With DFT (r2SCAN), we obtain for the (001) surface of HgPb2Br4 (C2/m) (7.2 Å film) a valence band maximum below the vacuum level of 6.51 eV.

With LAK, we obtain for AlB3PSb2As (Pm) an average DOS within approximately ±0.4 eV of the Fermi level of 0.031 states/eV per atom.

With PBEsol+DMFT, we obtain for Co2BaF6(11-20) surface (P-31m, trigonal) (5.3-Å-thick slab) a theoretical electronic band gap of 5.87 eV.

Calculations on CrInCs2I3Cl3 (Fmm2, orthorhombic) with DFT (LDA) yield a largest local spin magnetic moment μ_spin of 3.283 μ_B.

Calculations on VBaF6(11-20) surface (R-3, rhombohedral) (3.7-Å-thick slab) with r²SCAN+SOC yield a valence band maximum below the vacuum level of 6.22 eV.

With DFT-PBEsol, we obtain for Sn2SrCs2Se4(010) surface (C2/m, monoclinic) (6.3-Å-thick slab) (remark: doubtful: the cells may differ in a second way, such as a distortion that only some of them made, so their differences needn't come from the stated change) an electron affinity χ of 2.71 eV.

Calculations on a (100) slab of IrLaGeN (thickness ≈ 10 Å, indices referred to the ordered cell) with MS-PBEl yield an electron work function of 3.20 eV.

With DFT-PBEsol, we obtain for NiRhMo2 (I4/mmm, tetragonal) a formation energy of -0.09 eV/atom.

With r²SCAN+rVV10, we obtain for the (10-10) surface of TaNiGa (P-62m) (10.9 Å film) a specific surface energy of 3.03 J m-2.

Calculations on a Br atom occupying a Cl lattice site (Br_Cl) in NaO2Cl (C2/c, monoclinic) (1 in every 6 substituted) with hybrid DFT (HSE06) yield a ΔE_sub of 0.23 eV.

Calculations on an isolated sheet of SnHf3S8 (P2/m, monoclinic) (2-layer slab) with rVV10 yield a theoretical minimum direct band gap of 1.283 eV.

With DFT (r2SCAN), we obtain for WMo2La3N6 (C2/m, monoclinic) an average DOS within approximately ±0.4 eV of the Fermi level of 0.323 states/eV per atom, a GH of 119.5 GPa, an isotropic Young's modulus in the Voigt–Reuss–Hill (VRH) scheme of 296.8 GPa, a mixing enthalpy with respect to P4/mmm LaMoN2 and P4/mmm LaWN2 of -4.798 meV/atom, a ν_VRH of 0.242 and an aggregate compressional wave velocity VP of 6.461 km/s.

Calculations on a neutral Zn monovacancy (V_Zn) (site 1 of 3) in ordered Mg0.25Zn0.75O (P2_1/m, monoclinic) (32 atoms per supercell) with PBEsol+D3(BJ) yield a total magnetization of the cell of 2.001 μ_B and a largest local spin magnetic moment μ_spin of 0.164 μ_B.

With DFT-PBEsol, we obtain for Sn2Zn2Eu (P4/nmm, tetragonal) a cell parameter a of 4.528 Å and a c lattice constant of 11.13 Å. When it is measured, a = 4.528, c = 11.37 Å (X-ray diffraction).

With EV93, we obtain for a sheet of orthorhombic SiP2 (Pnma) (2 layers) a hole effective mass (harmonic mean over directions) of 3.091 m_0.

With MACE-MPA-0 (machine-learned potential), we obtain for ordered Hf0.5Ti0.5ZrNiSi3 (Cm, monoclinic) an atomic volume of 15.8 Å^3/atom.

Calculations on a Mg atom occupying a La lattice site (Mg_La) in rhombohedral CuLaO3 (dopant: Mg, 25%) with r²SCAN+SOC yield an average DOS within approximately ±0.4 eV of the Fermi level of 0.263 states/eV per atom.

With PET-MAD-S 1.6+D3(BJ) (machine-learned potential), we obtain for FrK2H3 (P-3m1) a formation energy of -0.24 eV/atom.

Calculations on a (10-10) slab of Ga3Co2RhZr3 (about 12 Å thick, orientation given in the ordered crystal's axes, with iron in place of the outermost cobalt) with hybrid DFT (HSE06) yield an electron work function of 3.95 eV.

Calculations on a neutral S monovacancy (V_S) (next to 4 Rh) in NiRh5S8 (I-4m2, tetragonal) (28 atoms per supercell) with DFT (r2SCAN) yield an average displacement of first-nearest-neighbor atoms away from the defect site of 0.015 Å and a largest host-atom relaxation distance of 0.098 Å.

Calculations on HfLa4As5 (I4, tetragonal) with PET-OMat-S (machine-learned potential) yield a lowest ω_opt(Γ) (< 0 if imaginary) of 69.09 cm-1.

With r²SCAN-L, we obtain for Ir5Cr(10-10) surface (P-62m, hexagonal) (16.2-Å-thick slab) (remark: doubtful: it includes the strain energy of another functional's geometry) a specific surface energy of 3.14 J m-2.

Calculations on BiMnS2Br(100) surface (C2/m, monoclinic) (12.5-Å-thick slab) with DFT-PBEsol (remark: not the ground state) yield a magnetic moment per atom of 0.99 μB per atom.

Calculations on In2La6Sb(10-10) surface (P-62m, hexagonal) (15.1-Å-thick slab) with DFT (LDA) yield an average DOS within approximately ±0.2 eV of the Fermi level of 1.516 states/eV per atom.

Calculations on Br on a lattice site (Br_Si) in Si (1 in every 54 substituted) with DFT (r2SCAN) (remark: doubtful) yield a ΔE_sub of 2.83 eV.

Calculations on the (110) surface of TaIrSi (Pnma) (4.9 Å film) with DFT (r2SCAN) yield a specific surface energy of 2.49 J m-2.

With DFT (r2SCAN), we obtain for Ti2ScLiO6 (R3, rhombohedral) a theoretical widest band gap in the vicinity of the Fermi level of 3.716 eV and a theoretical electronic gap between occupied and empty levels of 3.716 eV.

Calculations on a neutral Ni monovacancy (V_Ni) (4-fold site) in Ni3ScB2 (Imma, orthorhombic) (36-site supercell, all Δμ = 0 relative to the elemental phases) with SOGGA11 (remark: doubtful: it includes the strain energy of another functional's geometry) yield a ΔEf of 1.48 eV.

Calculations on a Zn atom occupying an Al lattice site (Zn_Al) (site 1 of 4) in Al7Cu2Co5 (P4/mmm, tetragonal) (dopant: Zn, 7.14%) with AM05 yield an average DOS within approximately ±0.4 eV of the Fermi level of 0.421 states/eV per atom.

With HSE12, we obtain for Bi2IrSc4 (I4/mcm, tetragonal) a theoretical electronic band gap of 0.00 eV.

With DFT (r2SCAN), we obtain for Zn substituting for Au (site 2 of 2) in Sc5ZrAu4 (P4/mmm) (1 in 16) a cell parameter a of 3.334 Å, a c lattice constant of 18.20 Å, an average distance from the impurity site to the 8 nearest atoms of 2.924 Å and a change in cell volume per atom of -0.182 %.

Calculations on Al2Pt5Y(100) surface (I4/mmm, tetragonal) (10.2-Å-thick slab) with DFT (r2SCAN) yield an average DOS within approximately ±0.2 eV of the Fermi level of 0.381 states/eV per atom.